Simulation summary

## Hf3TiS8 in R-3m
rev-vdW-DF2 results
atomic volume: 22 A^3/atom

## C<sub>20</sub>H<sub>16</sub>Br<sub>2</sub> in P-1, at 1.5 GPa
rVV10 results
atomic volume: 9 A^3/atom
lab value: C20H16Br2 (P-1) at ambient pressure: volume 10.60 Å³/atom (133 K, diffraction)

## BaAl<sub>2</sub>TiO<sub>6</sub> in R3, R3 order with 33% unlike pairs
r2SCAN results
atomic volume: 14 A^3/atom

## HfAgZn<sub>2</sub> in Fm-3m
PBEsol+SOC results
atomic volume: 16 A^3/atom

## Zr<sub>2</sub>Ru<sub>3</sub>NiSi<sub>2</sub>Ge in Amm2
BEEF-vdW results
atomic volume: 15 A^3/atom

## WFe2Ni in P4/mmm
PET-OMat-S (machine-learned potential) results
atomic volume: 12 A^3/atom

## CaAg<sub>2</sub>GeS<sub>4</sub> in I-42m, -1% uniaxial strain along [001]
PBEsol results
atomic volume: 21 A^3/atom

## YbCo2Ga2 in I4/mmm, -2% biaxial strain in the (001) plane
PBEsol results
atomic volume: 15 A^3/atom

## BaAl<sub>2</sub>ZrO<sub>6</sub> in P4/mmm, at 5 GPa
LAK results
atomic volume: 10 A^3/atom

## RuAl<sub>3</sub> in P6<sub>3</sub>/mmc
SevenNet-l3i5 (machine-learned potential) results
atomic volume: 15 A^3/atom

## Ge<sub>2</sub>Sn<sub>2</sub>STe<sub>3</sub> in Pmmm
AM05 results
atomic volume: 27 A^3/atom

## Hg<sub>2</sub>Cd<sub>4</sub>S<sub>3</sub>Se<sub>3</sub> in P3m1, +0.8% biaxial strain in the (0001) plane
r2SCAN results
atomic volume: 28 A^3/atom

## Cd<sub>2</sub>AsN<sub>3</sub> in Cmc2<sub>1</sub>
r2SCAN results
atomic volume: 14 A^3/atom

## C6H3F5O3Se in P-1, at 1 GPa
optPBE-vdW results
atomic volume: 11 A^3/atom

## AsSbSeTe<sub>2</sub> in C2
SevenNet-l3i5 (machine-learned potential) results
remark: doubtful: it relaxed to a cell whose proportions differ from the given one's by over 8%
atomic volume: 33 A^3/atom

## C2N2O in Cmce
r2SCAN+rVV10 results
atomic volume: 17 A^3/atom

## AlSb in Cmcm
WC results
atomic volume: 23 A^3/atom
lab value: AlSb (F-43m): volume 28.86 Å³/atom (diffraction)

## BaNiF<sub>6</sub> in R-3m
r2SCAN-L results
atomic volume: 13 A^3/atom

## Ru<sub>3</sub>Rh<sub>2</sub>Co<sub>7</sub> in P3m1
r2SCAN results
atomic volume: 12 A^3/atom

## NaRhAs in P2<sub>1</sub>3
SevenNet-0 (machine-learned potential) results
atomic volume: 22 A^3/atom

## GaAl<sub>3</sub>P<sub>2</sub>As<sub>2</sub> in Amm2
r2SCAN results
atomic volume: 22 A^3/atom

## hexagonal Ta3ReS8 in No. 187
r2SCAN+D3(BJ) results
atomic volume: 19 A^3/atom

## BaHfN<sub>2</sub> in P4/nmm
PBEsol results
atomic volume: 17 A^3/atom

## Rb2PbF2I4 in I4/mmm
PBEsol results
atomic volume: 36 A^3/atom

## TaSn<sub>3</sub>SSe<sub>7</sub> in P3m1, +0.5% biaxial strain in the (0001) plane
r2SCAN+D3(BJ) results
atomic volume: 25 A^3/atom

## Cd<sub>8</sub>SeTe<sub>7</sub> in Pmm2
Stillinger-Weber (force field) results
atomic volume: 33 A^3/atom

## BaHfSb<sub>2</sub>O<sub>8</sub> in C2/m, -0.75% biaxial strain in the (001) plane
MACE-MPA-0+D3(BJ) (machine-learned potential) results
atomic volume: 17 A^3/atom

## Ba<sub>2</sub>Ni<sub>3</sub>PtP<sub>8</sub> in P-4m2
SevenNet-l3i5 (machine-learned potential) results
atomic volume: 18 A^3/atom

## ScAl<sub>6</sub>GaN<sub>8</sub> in P3m1
LDA results
atomic volume: 11 A^3/atom

## AsSb in P2<sub>1</sub>/m
r2SCAN+D3(BJ) results
atomic volume: 29 A^3/atom
lab value: AsSb (R-3m): volume 25.35 Å³/atom (diffraction)

## Hg<sub>2</sub>Zn<sub>4</sub>S<sub>3</sub>Se<sub>3</sub> in P3m1
HSE06 results
atomic volume: 24 A^3/atom

## Zr<sub>2</sub>NbSi<sub>2</sub> in P4/mbm, -2.4% uniaxial strain along [110]
MACE-MPA-0 (machine-learned potential) results
atomic volume: 17 A^3/atom